Co-Ni-Ag-Cu compound CoNiAgCu [Pmm2, No. 25], -1% uniaxial strain along [001] by DFT (PBEsol) → magnetic moment per atom 0.51 μB per atom
Ag6AsPS6 [R3, No. 146], at 1 GPa by DFT (r2SCAN) → lattice constant a 10.56 Å, lattice parameter c 9.029 Å, density 5.396 g/cc, average nearest-neighbour interatomic distance 2.304 Å, distance from arsenic to the closest atom in its first coordination shell 2.280 Å, maximum distance from As to its first-shell neighbors 2.280 Å
copper vanadium oxide (CuV3O8) [C2/m, No. 12], +1% biaxial strain in the (010) plane by DFT (r2SCAN) → degree of spin polarisation around E_F 16.65 %, largest atomic spin magnetic moment 0.783 μ_B, mean biaxial stress (tension positive) 0.833 GPa
aluminum gallium oxide (AlGaO3) [C2/c, No. 15], +1.6% biaxial strain in the (001) plane by DD-r²SCANH → computed smallest direct gap 6.344 eV; vs experiment: AlGaO3 (alloy, R-3c): band gap = 6.45 eV (film, XPS energy-loss onset)
Co-Pd-Ru compound Co6PdRu [Pmm2, No. 25] by r²SCAN-L → volume 11.9 A^3/atom
Sc-Pb compound Sc2Pb [P4/nmm, No. 129] by DFT (r2SCAN) → ΔE_f -0.54 eV atom⁻¹
tungsten niobium germanide (W2NbGe2) [P4/mbm, No. 127] by SevenNet-l3i5 (machine-learned potential) → incompressibility 211 GPa
ordered Sn0.25Ge0.75O [R-3m, No. 166] by SevenNet-0 (machine-learned potential) (remark: doubtful: it relaxed to a cell whose proportions differ from the given one's by over 8%) → ΔE_f -1.02 eV atom⁻¹
strontium manganese oxide (SrMn3O4) [P4/mmm, No. 123] by DFT (PBEsol) → volume 13.0 A^3/atom
francium hafnium hydride (Fr2HfH6) [P-3m1, No. 164] by PET-MAD-S 1.6 (machine-learned potential) → ΔE_f -0.12 eV atom⁻¹
GeS2 [P4_2/nmc, No. 137] by r²SCAN+D3(BJ) → directional harmonic mean hole mass ⟨1/m_h*⟩⁻¹ 1.116 mₑ
laitakarite (Bi4Se3), -1.2% uniaxial strain along [11-20] by r²SCAN+D3(BJ) → volume 30.6 A^3/atom; vs experiment: unstrained Bi4Se3 (R-3m): volume = 30.08 Å³/atom (diffraction)
ordered GeSe0.5Te0.5 [Pmn2_1, No. 31] by rev-vdW-DF2 → ΔE_f -0.14 eV atom⁻¹
B2 PdAl [Pm-3m], on the lattice of PdGa by DFT (LDA) → stiffness matrix element C44 86.52 GPa, Poisson's ratio from the Hill-averaged bulk and shear moduli 0.357, v_L (polycrystal) 5.523 km s⁻¹, shear sound speed (polycrystalline) 2.604 km s⁻¹, θ_D^el 361.9 K
SnPt2SSe5 [P3m1, No. 156], -2.4% biaxial strain in the (0001) plane by r²SCAN+D3(BJ) (remark: doubtful) → computed E_gap 0.63 eV
Ta-Mo-W-Co compound Ta6MoW4Co [Imm2, No. 44] by DFT (PBEsol) → volume 16.1 A^3/atom